compound	symmetry	case	functional	remark	result	experimental value
cubic ZrN	-	-	PET-OMat-S (machine-learned potential)	-	VRH shear modulus G 129.1 GPa; Young's modulus (Voigt–Reuss–Hill average) 328.1 GPa; single-crystal elastic constant C11 485.2 GPa; single-crystal elastic constant C12 115.6 GPa; single-crystal elastic constant C44 101.2 GPa; polycrystalline Poisson's ratio ν (Hill average) 0.271	shear modulus 160 GPa, Young's modulus 510 GPa (fcc), C11 471 GPa (295 K, neutron scattering), C12 88 GPa (rock salt), C44 138 GPa (295 K, neutron scattering), Poisson's ratio 0.25
YPtBi	F-43m	-	DFT-PBEsol	-	VRH shear modulus G 45.42 GPa; Young's modulus (Voigt–Reuss–Hill average) 118.1 GPa; single-crystal elastic constant C11 158.7 GPa; single-crystal elastic constant C12 68.18 GPa; single-crystal elastic constant C44 45.53 GPa; polycrystalline Poisson's ratio ν (Hill average) 0.300	-
PtS2	P63mc	-	PBE+D3(BJ)	-	VRH shear modulus G 32.91 GPa; Young's modulus (Voigt–Reuss–Hill average) 82.71 GPa; single-crystal elastic constant C11 184.7 GPa; single-crystal elastic constant C12 66.63 GPa; single-crystal elastic constant C13 26.07 GPa	-
In5BN6	P31m	-	PET-OMat-S (machine-learned potential)	-	VRH shear modulus G 62.94 GPa; Young's modulus (Voigt–Reuss–Hill average) 163.9 GPa; single-crystal elastic constant C11 220.2 GPa; single-crystal elastic constant C12 106.9 GPa; single-crystal elastic constant C13 84.61 GPa; single-crystal elastic constant C33 252.2 GPa	-
Ga₂AlP₂As	P3m1	with the lattice vectors of In₂AlP₂As	DFT-PBEsol	-	VRH shear modulus G 39.65 GPa; Young's modulus (Voigt–Reuss–Hill average) 87.69 GPa; single-crystal elastic constant C11 94.80 GPa; single-crystal elastic constant C12 11.66 GPa; single-crystal elastic constant C13 5.74 GPa	-
Fe2PtNi	I4/mmm	-	EAM (force field)	-	VRH shear modulus G 45.14 GPa; Young's modulus (Voigt–Reuss–Hill average) 124.6 GPa; single-crystal elastic constant C11 186.9 GPa; single-crystal elastic constant C12 164.2 GPa; single-crystal elastic constant C13 162.4 GPa; single-crystal elastic constant C33 213.9 GPa	-
PtNiCu₆	P4/mmm	-	PET-OMat-S (machine-learned potential)	-	VRH shear modulus G 57.41 GPa; Young's modulus (Voigt–Reuss–Hill average) 154.2 GPa; single-crystal elastic constant C11 206.9 GPa; single-crystal elastic constant C12 138.5 GPa; single-crystal elastic constant C13 146.1 GPa; single-crystal elastic constant C33 197.6 GPa	-
Mg₄Bi₂BrCl	P2/m	-	PET-OMat-S (machine-learned potential)	doubtful: the cells may differ in a second way, such as a distortion that only some of them made, so their differences needn't come from the stated change	VRH shear modulus G 11.59 GPa; Young's modulus (Voigt–Reuss–Hill average) 30.52 GPa	-
Ta2SiC	P4/mmm	-	PET-OMAD-S (machine-learned potential)	-	VRH shear modulus G 89.97 GPa; Young's modulus (Voigt–Reuss–Hill average) 237.5 GPa; single-crystal elastic constant C11 342.1 GPa; single-crystal elastic constant C12 221.6 GPa; single-crystal elastic constant C13 96.23 GPa; single-crystal elastic constant C33 468.4 GPa	-
GaAlP₂	R3m	-	DFT-PBEsol	-	VRH shear modulus G 49.14 GPa; Young's modulus (Voigt–Reuss–Hill average) 123.8 GPa; single-crystal elastic constant C11 160.5 GPa; single-crystal elastic constant C12 53.26 GPa; single-crystal elastic constant C13 43.61 GPa	-
Pd₂GeSi	P2₁/m	-	PET-OMat-S (machine-learned potential)	-	VRH shear modulus G 45.30 GPa; Young's modulus (Voigt–Reuss–Hill average) 122.0 GPa	-
Li₃Zn	Fm3̄m	-	PET-OMAD-S (machine-learned potential)	-	VRH shear modulus G 8.67 GPa; Young's modulus (Voigt–Reuss–Hill average) 23.33 GPa; single-crystal elastic constant C11 27.76 GPa; single-crystal elastic constant C12 23.83 GPa; single-crystal elastic constant C44 20.43 GPa; polycrystalline Poisson's ratio ν (Hill average) 0.345	-
Ca3Fe2O6	I4/mmm	-	PET-OMat-S (machine-learned potential)	-	VRH shear modulus G 52.41 GPa; Young's modulus (Voigt–Reuss–Hill average) 136.9 GPa; single-crystal elastic constant C11 178.6 GPa; single-crystal elastic constant C12 128.4 GPa; single-crystal elastic constant C13 63.17 GPa; single-crystal elastic constant C33 199.2 GPa	-
ZrNF	F4̄3m	-	vdW-DF-C09	-	VRH shear modulus G 71.30 GPa; Young's modulus (Voigt–Reuss–Hill average) 192.4 GPa; single-crystal elastic constant C11 433.6 GPa; single-crystal elastic constant C12 103.3 GPa; single-crystal elastic constant C44 37.37 GPa	-
Sn₃Ge₂Pb	Imm2	-	PET-OMat-S (machine-learned potential)	-	VRH shear modulus G 19.46 GPa; Young's modulus (Voigt–Reuss–Hill average) 49.76 GPa	-
VSiC₂	P6₃mc	-	PET-OMat-S (machine-learned potential)	-	VRH shear modulus G 84.07 GPa; Young's modulus (Voigt–Reuss–Hill average) 220.3 GPa; single-crystal elastic constant C11 340.8 GPa; single-crystal elastic constant C12 123.9 GPa; single-crystal elastic constant C13 109.3 GPa; single-crystal elastic constant C33 377.0 GPa	-